Relaxed structures from a DFT study of Pt on Ce's site in CeO2 (Fm-3m)

They can include metastable forms and reference structures, such as a clean host or a free molecule. Learned potentials proposed many of the starting structures, and made any amorphous part.

A periodic cell (Ce38O78Pt, charge +1, atomic moments summing to 0.9 μB), relaxed in r2SCAN:
117
Lattice="-8.1565 5.4377 8.1565 -8.1565 -8.1565 5.4377 8.1565 5.4377 8.1565" pbc="T T T"
Pt 0 0 0
O -1.685 -1.69 1.69
Ce -2.748 -0.075 2.752
O 1.362 1.364 3.933
O -1.371 1.372 3.999
O -4.083 -4.078 4.073
O -4.091 -1.371 4.098
O -4.104 1.354 4.1
O -1.344 -1.347 4.216
Ce -5.41 -5.405 5.366
Ce -5.443 0.018 5.442
Ce -0.005 -0.005 5.427
Ce -2.728 2.713 5.428
Ce 2.737 2.729 5.425
Ce -2.719 -2.718 5.477
O -6.891 -6.933 6.408
O 1.351 1.364 6.732
O -6.79 -4.122 6.813
O -4.063 -4.066 6.803
O -4.083 -1.354 6.811
O -6.801 -1.334 6.798
O -4.102 1.364 6.815
O -1.372 1.358 6.758
O -6.807 1.486 6.803
O -4.137 4.058 6.783
O -1.377 4.077 6.786
O 1.381 4.075 6.793
O 4.136 4.07 6.774
O -1.355 -1.359 6.872
O -6.885 4.47 6.937
Ce -8.155 -5.457 8.136
Ce -0.013 2.726 8.138
Ce -5.431 -2.72 8.164
Ce -8.158 -0.006 8.168
Ce -2.725 0.005 8.167
Ce -5.465 2.744 8.166
Ce 2.721 5.437 8.158
O -7.137 4.155 9.429
O -9.489 -4.109 9.491
O -6.796 -4.092 9.508
O -4.068 -4.072 9.514
O -9.508 -1.418 9.513
O -4.082 -1.365 9.537
O -6.798 -1.347 9.515
O -9.485 1.228 9.504
O -6.77 1.395 9.531
O -4.077 1.371 9.517
O -1.354 1.381 9.488
O 1.374 1.372 9.476
O -4.203 4.073 9.511
O -1.428 4.084 9.51
O 1.283 4.089 9.508
O 3.947 4.102 9.498
O -1.384 -1.349 9.584
Ce 0.056 0.025 10.847
Ce -5.466 5.423 10.841
Ce -8.145 -2.727 10.87
Ce -2.69 -2.704 10.909
Ce -10.851 -0.021 10.88
Ce -5.428 0.012 10.872
Ce -8.213 2.694 10.903
Ce -2.729 2.707 10.878
Ce 2.695 2.74 10.871
Ce -0.012 5.446 10.881
O -9.44 -1.37 12.242
O -6.729 -1.365 12.241
O -3.954 -1.354 12.239
O -4.08 1.348 12.234
O -1.387 1.324 12.22
O 1.329 1.491 12.247
O -6.773 4.068 12.166
O -4.075 4.084 12.214
O -1.359 4.066 12.235
O 1.351 4.137 12.238
O -4.089 6.791 12.236
O -1.361 6.811 12.243
O -12.103 -1.383 12.253
O -1.02 -1.436 12.321
O -9.531 1.347 12.274
O -6.803 1.338 12.263
O 1.332 6.828 12.26
Ce -10.878 -2.718 13.593
Ce -8.144 -0.007 13.612
Ce -2.691 -0.025 13.585
Ce -5.431 2.714 13.584
Ce 0.001 2.725 13.582
Ce -2.726 5.439 13.586
Ce -0.002 8.175 13.614
O -1.272 -1.751 14.813
O -1.35 1.233 14.948
O -4.055 1.355 14.935
O -6.802 4.078 14.879
O -4.074 4.073 14.94
O -4.094 6.785 14.948
O -1.367 6.841 14.937
O -12.293 -1.351 14.976
O -9.538 -1.356 14.958
O -6.779 -1.359 14.964
O -4.02 -1.339 14.967
O -9.508 1.355 15.019
O -6.785 1.361 14.992
O -1.356 4.053 14.952
O -1.267 9.652 15.342
Ce -10.894 -0.01 16.326
Ce -5.429 0.006 16.322
Ce -8.152 2.724 16.324
Ce -2.714 2.701 16.308
Ce -5.438 5.437 16.274
Ce -2.747 8.124 16.384
O -6.813 4.066 17.534
O -4.053 1.365 17.65
O -4.066 4.09 17.652
O -4.074 6.797 17.678
O -6.786 1.347 17.751
O -9.518 1.355 17.817
Ce -5.409 2.794 18.998
O -6.472 4.408 20.061

A periodic cell (Ce38O78Pt, charge +3, atomic moments summing to 0.9 μB), relaxed in r2SCAN:
117
Lattice="-8.1565 5.4377 8.1565 -8.1565 -8.1565 5.4377 8.1565 5.4377 8.1565" pbc="T T T"
O -1.192 -1.052 1.474
Ce -2.803 -0.046 2.815
O -1.358 1.383 3.877
O -4.11 -4.094 4.085
O -4.105 -1.384 4.077
O -1.399 -1.373 4.129
O -4.089 1.329 4.081
O 1.397 1.405 4.116
Ce -5.459 -5.489 5.434
Ce -5.462 -0.043 5.439
Ce -0.003 0.019 5.427
Ce -2.701 2.735 5.408
Ce -2.73 -2.75 5.462
Ce 2.749 2.716 5.457
O -6.464 3.749 6.493
O -1.34 1.374 6.695
O -6.797 -4.157 6.793
O -4.089 -4.111 6.788
O -6.82 -1.448 6.78
O -4.085 -1.378 6.791
O -1.353 -1.351 6.82
O -6.8 1.212 6.815
O -4.047 1.336 6.756
O 1.372 1.374 6.796
O -3.926 4.086 6.792
O -1.273 4.094 6.79
O 1.46 4.112 6.801
O 4.236 4.106 6.787
O -7.097 -6.964 6.912
Ce -5.436 -2.723 8.13
Ce -2.708 -0.002 8.127
Ce -5.364 2.653 8.071
Ce 0.036 2.758 8.12
Ce -8.155 -0.004 8.152
Ce -8.1 -5.342 8.25
Pt -8.048 5.334 8.394
O -6.792 4.084 9.196
O -4.09 -4.079 9.502
O -9.502 -4.022 9.529
O -6.794 -4.046 9.525
O -4.08 -1.382 9.495
O -9.52 -1.295 9.511
O -6.798 -1.331 9.498
O -1.37 -1.339 9.543
O -4.039 1.333 9.484
O -6.793 1.394 9.532
O -1.317 1.374 9.456
O 1.378 1.393 9.499
O -9.516 1.481 9.526
O -4.092 4.075 9.526
O -1.348 4.091 9.5
O 1.398 4.107 9.507
O 4.138 4.077 9.521
Ce -2.78 -2.727 10.786
Ce -5.474 0.021 10.834
Ce 0.02 0.072 10.771
Ce -2.718 2.766 10.83
Ce -8.146 -2.671 10.893
Ce -10.902 0.011 10.881
Ce -8.166 2.713 10.896
Ce 2.726 2.701 10.864
Ce -5.418 5.445 10.889
Ce 0.007 5.436 10.873
O -1.441 -1.264 12.118
O -6.82 4.114 12.143
O -12.306 -1.346 12.226
O -9.551 -1.349 12.231
O -6.818 -1.333 12.236
O -4.124 -1.306 12.218
O 1.341 1.218 12.208
O -9.531 1.363 12.242
O -6.836 1.394 12.224
O -4.147 1.438 12.194
O -1.401 1.406 12.198
O 1.34 4.004 12.226
O -4.096 4.12 12.231
O -1.364 4.091 12.226
O -4.064 6.802 12.232
O -1.343 6.795 12.221
O 1.374 6.776 12.23
O -1.216 -1.497 13.483
Ce -2.905 0.199 13.53
Ce -10.862 -2.717 13.582
Ce -5.402 -2.692 13.59
Ce -8.163 0.016 13.596
Ce -0.023 2.688 13.578
Ce -5.49 2.779 13.587
Ce -2.708 5.455 13.588
Ce 0.069 8.146 13.597
O -9.526 -1.356 14.949
O -6.736 -1.344 14.945
O -6.821 1.382 14.914
O -4.138 1.433 14.924
O -1.364 4.037 14.944
O -6.809 4.107 14.937
O -12.33 -1.367 14.956
O -3.918 -1.306 14.958
O -1.405 1.215 14.959
O -9.525 1.362 14.999
O -4.082 4.12 14.951
O -4.056 6.839 14.969
O -1.365 6.844 14.954
O -0.946 9.622 15.229
Ce -10.868 -0.012 16.322
Ce -5.445 0.006 16.307
Ce -8.158 2.723 16.316
Ce -2.729 2.75 16.322
Ce -5.407 5.456 16.307
Ce -2.661 8.186 16.318
O -6.819 1.381 17.559
O -4.074 1.336 17.65
O -6.791 4.123 17.745
O -4.067 4.068 17.658
O -4.06 6.806 17.668
O -9.553 1.36 17.767
Ce -5.436 2.656 19.037
O -6.902 3.669 20.664

A periodic cell (Ce38O78Pt, charge +6, atomic moments summing to 1.8 μB), relaxed in r2SCAN:
117
Lattice="-8.1565 5.4377 8.1565 -8.1565 -8.1565 5.4377 8.1565 5.4377 8.1565" pbc="T T T"
Ce -2.73 -0.01 2.763
O 1.397 1.392 3.885
O -1.34 -1.346 4.007
O -4.029 -4.024 4.065
O -4.055 -1.334 4.072
O -4.074 1.348 4.076
O -1.384 1.399 4.075
Ce -5.272 -5.273 5.389
Ce -5.426 -0.023 5.436
Ce 0.007 0.013 5.431
Ce -2.728 2.717 5.449
Ce 2.72 2.735 5.427
Ce -2.681 -2.679 5.467
O 1.351 1.373 6.695
O -6.777 -4.244 6.791
O -4.038 -4.032 6.771
O -6.813 -1.431 6.789
O -4.078 -1.338 6.786
O -1.344 -1.342 6.771
O -6.77 1.325 6.791
O -4.08 1.386 6.815
O -1.36 1.371 6.772
O -4.222 4.087 6.799
O -1.405 4.1 6.804
O 1.414 4.093 6.794
O 4.22 4.053 6.753
O -9.049 -7.151 6.908
O -7.252 3.966 7.164
Ce -5.479 -2.703 8.127
Ce -2.726 0.028 8.116
Ce -0.006 2.759 8.109
Ce -8.157 0.008 8.18
Ce -5.422 2.681 8.19
Ce -8.198 -5.343 8.258
Pt -8.152 5.084 8.518
O -9.446 3.888 9.302
O -9.517 -4.054 9.527
O -4.125 -4.056 9.462
O -6.826 -4.035 9.53
O -9.511 -1.357 9.52
O -6.816 -1.296 9.514
O -4.13 -1.341 9.476
O -1.389 -1.335 9.505
O -4.09 1.368 9.518
O -1.359 1.392 9.481
O 1.333 1.385 9.453
O -6.808 1.452 9.545
O -4.103 4.073 9.543
O -1.371 4.096 9.508
O 1.373 4.092 9.497
O 4.107 4.069 9.521
O -9.542 1.31 9.578
O -6.858 4.301 9.72
Ce -2.878 -2.658 10.722
Ce -0.002 0.121 10.748
Ce -8.157 -2.677 10.901
Ce -10.843 -0.017 10.892
Ce -5.464 0.021 10.889
Ce -2.709 2.724 10.867
Ce 2.712 2.755 10.863
Ce 0.006 5.406 10.86
Ce -8.152 2.643 10.987
Ce -5.295 5.411 11.019
O -12.221 -1.331 12.241
O -4.084 -1.337 12.208
O -1.369 1.309 12.198
O 1.383 1.361 12.193
O -1.337 4.033 12.242
O 1.367 4.06 12.23
O -1.321 6.761 12.234
O 1.371 6.779 12.227
O -9.51 -1.353 12.262
O -6.787 -1.356 12.252
O -1.344 -1.266 12.271
O -6.801 1.347 12.281
O -9.488 1.364 12.315
O -4.089 1.381 12.258
O -6.758 4.066 12.32
O -4.034 4.091 12.271
O -4.021 6.807 12.296
O -1.285 -2.625 12.573
O -15.017 -1.695 13.509
Ce 0.049 8.044 13.531
Ce -10.893 -2.707 13.609
Ce -5.413 -2.712 13.585
Ce -2.823 0.108 13.597
Ce 0.006 2.695 13.567
Ce -2.683 5.423 13.621
Ce -8.147 -0.013 13.652
Ce -5.457 2.729 13.654
O -9.56 -1.354 14.968
O -6.742 -1.365 14.956
O -12.366 -1.314 15.003
O -3.932 -1.344 14.955
O -1.385 1.295 14.953
O -6.802 1.361 15.036
O -4.098 1.367 14.961
O -6.814 4.079 15.016
O -4.072 4.077 14.97
O -1.342 4.107 14.959
O -4.112 6.768 14.977
O -1.372 6.949 14.969
O -9.503 1.371 15.076
Ce -10.862 0.002 16.338
Ce -5.426 -0.015 16.329
Ce -2.706 2.745 16.316
Ce -5.459 5.42 16.295
Ce -8.159 2.721 16.361
Ce -2.854 8.021 16.355
O -4.056 1.36 17.664
O -6.791 4.096 17.737
O -4.07 4.053 17.675
O -4.116 6.769 17.681
O -6.763 1.339 17.792
O -9.547 1.34 17.886
Ce -5.335 2.709 18.945
O -6.799 4.053 20.314

A periodic cell (Ce38O78Pt, charge +5, atomic moments summing to 2.7 μB), relaxed in r2SCAN:
117
Lattice="-8.1565 5.4377 8.1565 -8.1565 -8.1565 5.4377 8.1565 5.4377 8.1565" pbc="T T T"
Pt -0.202 -0.064 0.331
O -1.43 -1.315 1.114
Ce -2.774 0.009 2.787
O 1.358 1.393 3.896
O -1.348 -1.326 4.014
O -4.015 -4.005 4.05
O -4.074 -1.318 4.093
O -4.11 1.365 4.106
O -1.409 1.416 4.138
O -6.96 -6.943 5.364
Ce -5.26 -5.25 5.377
Ce -5.456 -0.004 5.45
Ce -0.006 0.019 5.44
Ce 2.703 2.728 5.424
Ce -2.673 -2.67 5.454
Ce -2.751 2.719 5.472
O 1.336 1.369 6.707
O -6.755 -4.208 6.814
O -4.029 -4.018 6.775
O -6.801 -1.381 6.8
O -4.076 -1.327 6.808
O -1.351 -1.342 6.816
O -6.79 1.444 6.801
O -4.095 1.386 6.846
O -1.377 1.367 6.807
O -4.316 4.096 6.804
O -1.476 4.108 6.816
O 1.303 4.093 6.805
O 4.011 4.061 6.784
O -9.193 -6.945 6.989
Ce -0.038 2.753 8.123
Ce -5.435 -2.683 8.169
Ce -8.163 0.005 8.164
Ce -2.733 -0.001 8.161
Ce -5.429 2.672 8.201
Ce 2.715 5.429 8.157
Ce -8.198 -5.302 8.293
O -4.092 -4.098 9.496
O -4.085 -1.381 9.521
O -9.509 -1.316 9.509
O -6.794 -1.283 9.523
O -9.521 1.411 9.536
O -4.094 1.351 9.525
O -1.373 1.38 9.51
O 1.322 1.374 9.461
O -6.789 1.489 9.548
O -4.153 4.053 9.539
O -1.411 4.091 9.513
O 1.342 4.082 9.506
O 4.073 4.065 9.536
O -9.518 -4.029 9.55
O -6.807 -4.009 9.551
O -1.363 -1.344 9.633
O -7.018 4.446 9.639
Ce -2.757 -2.776 10.846
Ce -0.002 0.093 10.768
Ce 2.711 2.756 10.845
Ce -8.166 -2.661 10.91
Ce -10.835 0.022 10.855
Ce -5.424 0 10.905
Ce -8.154 2.703 10.934
Ce -2.723 2.695 10.884
Ce -0.013 5.4 10.859
Ce -5.353 5.399 10.991
O -6.756 -1.355 12.248
O -3.993 -1.357 12.237
O -12.202 -1.312 12.213
O -9.5 -1.337 12.247
O -1.347 1.19 12.225
O -9.48 1.39 12.238
O 1.396 1.374 12.201
O -1.344 3.976 12.236
O -4.059 4.05 12.245
O 1.36 4.066 12.238
O -1.38 6.742 12.216
O 1.328 6.767 12.219
O -4.058 1.338 12.263
O -6.794 1.36 12.262
O -6.765 4.065 12.281
O -4.071 6.767 12.255
O -1.287 -1.82 12.605
Ce -0.074 8.056 13.517
Ce -10.923 -2.698 13.603
Ce -8.154 0.003 13.618
Ce -2.739 -0.006 13.623
Ce -5.444 2.692 13.633
Ce 0.02 2.681 13.59
Ce -2.703 5.374 13.603
O -1.562 9.244 14.722
O -9.582 -1.359 14.945
O -9.496 1.372 14.933
O -1.336 4 14.948
O -4.111 6.769 14.935
O -6.781 -1.368 14.955
O -3.985 -1.367 14.982
O -12.397 -1.321 14.963
O -4.077 1.325 14.951
O -1.367 1.291 14.97
O -6.795 1.355 15.033
O -6.814 4.078 14.981
O -4.08 4.056 14.952
O -1.377 6.666 14.96
O 0.553 9.664 15.294
Ce -10.884 -0.004 16.299
Ce -5.451 -0.016 16.332
Ce -8.161 2.709 16.334
Ce -2.71 2.726 16.293
Ce -5.456 5.435 16.281
Ce -2.808 8.058 16.273
O -9.522 1.341 17.587
O -4.061 1.367 17.662
O -6.779 4.099 17.705
O -4.065 4.066 17.65
O -4.11 6.771 17.652
O -6.773 1.344 17.814
Ce -5.341 2.742 18.908
O -6.775 4.1 20.302

A periodic cell (Ce19O40Pt, charge +2), relaxed in r2SCAN with forces of up to 0.11 eV/Å left:
60
Lattice="-2.7188 5.4377 8.1565 8.1565 5.4377 2.7188 -8.1565 5.4377 -2.7188" pbc="T T T"
O -6.93 6.684 -1.502
O -4.137 4.076 -1.359
O -4.136 6.815 -1.359
Ce -2.722 2.718 -0.003
Ce -5.443 5.449 -0.021
Ce -2.722 8.168 -0.003
O -1.237 9.645 1.217
O 1.229 9.642 1.214
O 1.374 4.06 1.338
O -6.8 6.815 1.29
O 1.375 6.827 1.339
O -4.076 4.089 1.37
O -1.362 4.062 1.37
O -4.075 6.802 1.374
O -1.36 6.83 1.372
O -4.032 9.514 1.353
Ce 0 2.723 2.7
Ce -2.735 5.444 2.727
Ce 2.731 5.444 2.709
Ce -5.447 8.165 2.706
Ce 0.005 8.167 2.699
Ce -2.721 10.88 2.707
O 6.92 6.683 3.944
O -1.38 9.512 4.013
O 1.36 9.518 4.01
O -1.384 12.252 4.015
O -1.355 4.074 4.116
O 1.376 4.09 4.052
O -4.095 6.813 4.122
O -1.354 6.815 4.116
O 1.377 6.8 4.053
O 4.124 6.81 4.073
O -6.863 9.515 4.057
O -4.112 9.526 4.079
O -4.112 12.238 4.075
O -9.658 9.644 4.188
Ce -0.016 5.446 5.421
Ce -2.738 8.158 5.432
Ce 2.71 8.162 5.423
Ce -5.466 10.882 5.418
Ce -0.003 10.884 5.403
Ce -2.74 13.607 5.429
O 1.296 6.811 6.777
O -4.112 9.498 6.792
O -1.376 9.501 6.759
O 1.338 9.526 6.757
O 4.058 9.516 6.838
O 1.338 12.238 6.756
O -4.11 12.266 6.793
O -1.376 12.269 6.759
O -3.965 6.683 6.917
O -1.5 6.683 6.909
Pt -2.728 5.444 8.145
Ce -0.014 8.159 8.135
Ce -2.726 10.882 8.144
Ce 2.704 10.884 8.15
Ce -0.018 13.604 8.13
O 1.403 9.513 9.489
O 1.4 12.253 9.487
O 4.192 9.645 9.629

A periodic cell (Ce19O40Pt, charge +2), relaxed in r2SCAN:
60
Lattice="-2.7188 5.4377 8.1565 8.1565 5.4377 2.7188 -8.1565 5.4377 -2.7188" pbc="T T T"
O -4.127 4.047 -1.358
O -6.838 6.604 -1.413
O -4.091 6.793 -1.363
Ce -2.732 2.726 -0.05
Ce -5.397 5.445 0.029
Ce -0.002 5.441 0.004
Ce -2.709 8.172 0.01
Pt 0.121 10.736 0.127
O -6.799 6.778 1.336
O -4.072 6.809 1.322
O -1.173 9.538 1.311
O 1.279 9.579 1.288
O -1.345 3.988 1.401
O 1.392 4.014 1.351
O -4.08 4.091 1.397
O -1.381 6.767 1.402
O 1.323 6.798 1.351
O 3.971 6.752 1.378
O -4.011 9.514 1.361
Ce 0.021 2.687 2.696
Ce -2.722 5.413 2.735
Ce 2.731 5.421 2.723
Ce -5.437 8.144 2.703
Ce -2.718 10.861 2.702
Ce -0.016 8.094 2.766
O 6.988 6.596 3.722
O -1.384 12.233 3.947
O -4.057 6.76 3.971
O -1.394 9.501 4.039
O 1.36 9.472 4.03
O 1.37 4.052 4.057
O 1.395 6.755 4.086
O 4.161 6.807 4.101
O -6.843 9.5 4.058
O -4.118 9.513 4.077
O -4.121 12.213 4.092
O -1.34 4.044 4.156
O -1.332 6.782 4.173
O -9.585 9.532 4.267
Ce -0.018 5.402 5.448
Ce 2.717 8.146 5.441
Ce -2.801 8.166 5.428
Ce -0.003 10.828 5.41
Ce -5.471 10.891 5.429
Ce -2.721 13.596 5.429
O -4.385 7.123 6.506
O -1.355 12.204 6.729
O 1.234 6.794 6.793
O -1.359 9.434 6.779
O 1.344 9.509 6.761
O -4.089 9.694 6.829
O 1.358 12.224 6.784
O -4.08 12.407 6.807
O 4.071 9.476 6.881
O -1.731 6.588 6.985
Ce 2.708 10.928 8.148
Ce 0.013 13.54 8.134
Ce -0.009 8.149 8.153
O 1.43 9.477 9.491
O 4.258 9.902 9.706

A periodic cell (Ce19O40Pt, charge +2), relaxed in r2SCAN with forces of up to 0.32 eV/Å left:
60
Lattice="-2.7188 5.4377 8.1565 8.1565 5.4377 2.7188 -8.1565 5.4377 -2.7188" pbc="T T T"
O -4.155 4.068 -1.321
O -4.229 6.825 -1.299
Ce -2.67 2.642 0.015
Ce 0.01 5.425 0.019
Ce -5.374 5.355 0.058
Ce -2.756 8.094 0.1
O -6.791 6.797 1.133
O 1.062 9.674 1.224
O -4.202 9.516 1.345
O -1.347 3.928 1.376
O 1.41 4.009 1.415
O -4.033 4.059 1.4
O -1.312 6.62 1.402
O -4.084 6.742 1.437
O 1.417 6.838 1.364
O -1.66 9.173 1.696
Ce 2.728 5.454 2.738
Ce -5.457 8.174 2.72
Ce -0.028 8.159 2.741
Ce -2.705 10.828 2.732
Ce -0.051 2.76 2.762
Ce -2.707 5.424 2.779
O 6.97 6.462 3.965
O 1.414 9.5 4.032
O -1.341 4.089 4.085
O 1.308 4.076 4.114
O -4.092 6.847 4.117
O 1.402 6.781 4.101
O 4.161 6.794 4.078
O -4.103 9.533 4.091
O -6.863 9.553 4.107
O -9.684 9.759 4.062
O -4.065 12.247 4.101
O -1.361 12.287 4.055
O -1.357 6.832 4.184
O -1.324 9.572 4.203
Ce 0.044 5.454 5.43
Ce 2.774 8.145 5.441
Ce -2.734 8.232 5.431
Ce 0.004 10.937 5.411
Ce -5.459 10.9 5.455
Ce -2.753 13.597 5.478
O 1.425 9.603 6.749
O 1.33 12.292 6.736
O -3.852 6.618 6.802
O 1.437 6.856 6.824
O -4.105 9.44 6.809
O -1.327 9.664 6.849
O -4.134 12.183 6.811
O -1.382 12.369 6.803
O -1.194 7.015 6.856
O 4.102 9.538 6.914
O -4.075 14.886 7.12
Ce 0.197 8.376 8.141
Ce 2.764 10.935 8.167
Ce -0.05 13.649 8.158
O -1.476 6.727 8.285
O 1.436 9.589 9.502
O 1.453 12.282 9.487
Pt 5.338 10.761 10.733

A periodic cell (Ce19O40Pt, charge +6, atomic moments summing to 1.8 μB), relaxed in r2SCAN with forces of up to 0.31 eV/Å left:
60
Lattice="-2.7188 5.4377 8.1565 8.1565 5.4377 2.7188 -8.1565 5.4377 -2.7188" pbc="T T T"
O -4.165 4.079 -1.271
O -4.285 6.8 -1.306
O -6.943 7.019 -1.185
Ce -2.803 2.835 0.014
Ce -0.042 5.454 0.028
Ce -5.514 5.415 0.088
Ce -2.951 7.952 0.053
O -1.15 9.656 0.118
O -0.123 1.265 1.141
O 1.274 9.849 1.116
O -4.12 4.08 1.437
O -1.412 4.056 1.435
O 4.038 4.107 1.37
O 1.348 4.231 1.385
O -4.169 6.727 1.444
O -6.854 6.853 1.443
O 1.371 6.934 1.377
O -3.973 9.466 1.423
O -1.412 6.886 1.458
Ce 2.78 5.487 2.728
Ce -2.75 5.443 2.811
Ce 0.022 8.084 2.796
Ce -5.476 8.16 2.794
Ce 0.005 2.956 2.924
Ce -2.893 10.85 2.861
O -1.421 9.513 3.891
O 1.306 9.517 4.029
O -9.778 9.616 3.978
O -1.45 12.275 3.955
O 1.42 6.832 4.082
O 4.265 6.803 4.106
O -6.917 9.556 4.139
O -4.144 12.203 4.118
O -1.346 4.145 4.167
O 1.428 4.171 4.151
O -4.102 6.83 4.155
O -1.321 6.838 4.207
O -4.153 9.528 4.162
Ce -0.035 10.923 5.408
Ce -2.769 13.487 5.386
Ce 0.074 5.525 5.47
Ce -2.732 8.18 5.45
Ce 2.708 8.195 5.48
Ce -5.54 10.867 5.49
O -1.398 9.532 6.739
O -3.804 6.48 6.849
O 1.364 6.885 6.815
O -4.134 9.408 6.84
O 1.34 9.604 6.774
O -4.198 12.132 6.843
O -1.425 12.274 6.763
O 1.305 12.276 6.839
O 4.057 9.504 6.929
O -1.242 6.747 7.059
Pt -2.437 5.455 7.858
Ce 2.654 10.927 8.14
Ce 0.033 8.324 8.15
Ce -0.032 13.605 8.161
O 1.425 12.28 9.524
O 3.881 9.32 9.681

A periodic cell (Ce19O40Pt, charge +5, net moment 3 μB), relaxed in HSE06 with forces of up to 0.11 eV/Å left:
60
Lattice="-2.7188 5.4377 8.1565 8.1565 5.4377 2.7188 -8.1565 5.4377 -2.7188" pbc="T T T"
O -4.092 4.057 -1.325
O -4.241 6.825 -1.303
Ce -2.699 2.765 0.04
Ce 0.026 5.442 0.022
Ce -2.776 8.05 0.011
Ce -5.358 5.384 0.12
Pt -0.191 10.821 0.339
O -1.404 9.565 1.14
O -6.775 6.857 1.197
O -4.036 4.072 1.342
O 1.405 4.011 1.366
O -1.304 6.833 1.383
O 1.454 6.856 1.368
O -4.056 9.477 1.368
O -1.342 4.088 1.451
O -4.051 6.764 1.476
O 1.155 9.894 1.482
Ce 2.807 5.437 2.705
Ce -5.416 8.178 2.715
Ce 0.043 8.168 2.728
Ce -2.746 10.89 2.728
Ce -2.661 5.473 2.788
Ce -0.016 2.869 2.866
O -1.379 9.553 3.973
O 1.434 4.153 4.1
O 1.452 6.822 4.058
O 4.23 6.793 4.053
O -1.259 6.875 4.099
O -6.978 9.543 4.096
O 1.393 9.52 4.122
O -4.138 9.56 4.079
O -4.09 12.229 4.062
O -1.389 12.264 4.123
O -1.278 4.115 4.254
O 7.186 6.669 4.29
O -4.019 6.851 4.25
Ce 0.163 5.535 5.349
Ce -2.686 8.316 5.332
Ce 2.777 8.184 5.427
Ce 0.016 10.952 5.393
Ce -2.786 13.48 5.38
Ce -5.514 10.864 5.452
O -1.362 6.848 6.7
O -1.31 9.644 6.736
O 4.139 9.551 6.714
O 1.394 12.26 6.725
O 1.394 6.846 6.802
O -4.05 9.291 6.825
O 1.428 9.577 6.794
O -4.146 12.016 6.819
O -1.337 12.383 6.823
O -2.242 15.118 7.163
O -4.033 6.305 7.256
O -1.523 6.668 8.063
Ce 0.156 8.354 8.1
Ce 2.776 10.849 8.102
Ce 0.111 13.5 8.177
O 3.907 9.206 9.298
O 1.489 12.262 9.45
O 1.385 9.555 9.498

A periodic cell (Ce19O40Pt, charge +4, net moment 2 μB), relaxed in HSE06 with forces of up to 0.14 eV/Å left:
60
Lattice="-2.7188 5.4377 8.1565 8.1565 5.4377 2.7188 -8.1565 5.4377 -2.7188" pbc="T T T"
O -4.166 4.146 -1.306
O -4.209 6.861 -1.311
O -7.187 6.614 -1.187
O -1.238 1.232 -0.065
Ce -2.884 2.943 -0.034
Ce -0.012 5.421 0.02
Ce -5.48 5.505 0.062
Ce -2.738 8.149 0.061
Pt 0.096 10.737 0.305
O 1.32 9.493 1.119
O -1.354 3.998 1.336
O 1.469 4.058 1.397
O -4.122 4.156 1.434
O -6.773 6.834 1.416
O -4.062 6.838 1.373
O 1.342 6.785 1.36
O -4.042 9.546 1.356
O -1.368 6.847 1.458
O -1.217 9.814 1.494
Ce 2.781 5.505 2.707
Ce -5.416 8.172 2.734
Ce 0.064 2.845 2.803
Ce -2.72 5.478 2.778
Ce 0.029 8.113 2.767
Ce -2.807 10.868 2.79
O -9.167 9.099 3.739
O -1.383 12.299 3.885
O -1.365 4.17 3.986
O 1.339 9.52 3.996
O 1.376 4.101 4.101
O -4.081 6.823 4.105
O 1.466 6.809 4.074
O 4.235 6.88 4.105
O -4.032 9.538 4.073
O -6.666 9.555 4.124
O -1.379 9.55 4.125
O -4.146 12.23 4.1
O -1.305 6.859 4.249
Ce 0.05 5.348 5.445
Ce -2.725 8.278 5.364
Ce -0.003 10.849 5.392
Ce -2.636 13.566 5.394
Ce 2.72 8.156 5.46
Ce -5.489 10.947 5.456
O -4.116 6.878 6.722
O -1.422 11.981 6.729
O 1.238 6.84 6.818
O -1.389 9.257 6.835
O 1.33 9.539 6.754
O -4.137 9.667 6.783
O 1.356 12.216 6.787
O -4.137 12.426 6.849
O 4.059 9.519 6.943
O -1.477 6.209 7.221
O -3.536 15.098 7.17
Ce 2.636 10.896 8.055
Ce 0.02 13.532 8.079
Ce 0.042 8.201 8.191
O 1.548 9.534 9.478
O 1.333 12.268 9.503

A periodic cell (Ce19O40Pt, charge +3, net moment 1 μB), relaxed in HSE06 with forces of up to 0.21 eV/Å left:
60
Lattice="-2.7188 5.4377 8.1565 8.1565 5.4377 2.7188 -8.1565 5.4377 -2.7188" pbc="T T T"
O -4.175 4.134 -1.29
O -4.224 6.845 -1.324
O -7.157 6.638 -1.211
O -1.217 1.218 -0.126
Ce -2.902 2.945 -0.02
Ce -0.013 5.413 0.019
Ce -2.674 8.209 0.039
Ce -5.475 5.526 0.063
Pt 0.08 10.77 0.255
O 1.313 9.515 1.02
O -1.358 3.987 1.353
O 1.447 4.049 1.407
O -4.118 4.171 1.426
O -6.762 6.848 1.423
O 1.344 6.787 1.37
O 4.045 6.811 1.371
O -4.055 6.854 1.371
O -1.355 6.855 1.438
O -4.032 9.558 1.371
O -1.206 9.81 1.488
Ce 2.776 5.487 2.721
Ce -5.401 8.175 2.746
Ce 0.061 2.855 2.845
Ce -2.72 5.483 2.772
Ce 0.043 8.129 2.755
Ce -2.793 10.862 2.823
O -9.167 9.11 3.748
O -1.372 12.299 3.902
O -1.387 4.19 4.007
O 1.34 9.542 3.971
O 1.371 4.109 4.123
O -4.06 6.803 4.106
O 1.482 6.832 4.07
O 4.266 6.885 4.122
O -6.657 9.537 4.149
O -4.012 9.515 4.094
O -1.363 9.547 4.141
O -4.138 12.212 4.111
O -1.291 6.879 4.201
Ce -2.68 8.219 5.387
Ce 0 10.854 5.406
Ce 0.005 5.386 5.516
Ce 2.72 8.152 5.465
Ce -5.473 10.931 5.466
Ce -2.682 13.608 5.47
O -4.166 6.9 6.702
O 1.313 9.517 6.743
O 1.291 6.835 6.81
O -1.394 9.293 6.835
O -4.136 9.632 6.806
O -1.416 12 6.756
O 1.367 12.197 6.797
O -4.159 12.356 6.846
O 4.03 9.499 6.918
O -1.438 6.344 7.113
O -3.646 15.056 7.096
Ce 2.643 10.837 8.075
Ce 0.025 13.52 8.084
Ce -0.032 8.102 8.173
O 1.529 9.522 9.486
